DFT results

When Se2 Te6 Ti5 (C2/m) is calculated with r2SCAN+rVV10, the computed band gap is 0.0 eV.
We ran HSE06 on the cesium beryllium telluride Cs$_{2}$BeTe$_{2}$ (Ibam) and found that its computed band gap is 3.2 eV.
We ran HSE06 on the sodium cadmium aluminum chloride NaCdAlCl$_{6}$ (P312) and found that its computed band gap is 5.7 eV.
We ran HSE06 on Rb2VOF5 (I4mm) and found that its computed band gap is 5.0 eV.
We ran HSE06 on KCaRu2O8 (P-3m1) and found that its computed band gap is 0.0 eV.
When Co1 O6 Pd1 Te1 (P$\bar{3}$1c) is calculated with HSE06, the computed band gap is 2.9 eV.
We ran HSE06 on VOBr (Pmmn) and found that its computed band gap is 2.8 eV.
We ran r²SCAN on HfMnAl$_{2}$ intermetallic (P4/mmm) and found that its computed band gap is 0.0 eV.
When Rb3PmAc2Se6 (C2/m) is calculated with HSE06 (remark: 4f levels left out), the computed band gap is 3.1 eV.
When the thallium gold tin sulfide TlAuSnS$_{3}$ (P2$_{1}$/m) is calculated with HSE06, the computed band gap is 1.3 eV.
We ran HSE06 on the calcium zirconium oxide Ca$_{6}$ZrO$_{8}$ (Fm$\bar{3}$m) and found that its computed band gap is 5.8 eV.
When Mg$_{6}$Ga$_{5}$ intermetallic (C2/m) is calculated with r²SCAN, the computed band gap is 0.0 eV.
When S4 Se1 Te2 Y4 (C2/m) is calculated with HSE06, the computed band gap is 2.2 eV.
When Bi1 Cs1 O8 S2 (R$\bar{3}$) is calculated with HSE06, the computed band gap is 6.0 eV.
When the calcium tin germanide CaSnGe (P3m1) is calculated with HSE06, the computed band gap is 0.0 eV.
We ran GW (G₀W₀@r2SCAN) on the calcium indium oxide CaIn$_{2}$O$_{4}$ (Cmcm) and found that its computed band gap is 3.6 eV. In the lab, CaIn2O4 (orthorhombic, Pnma) shows a band gap of 3.88 eV (powder, diffuse reflectance).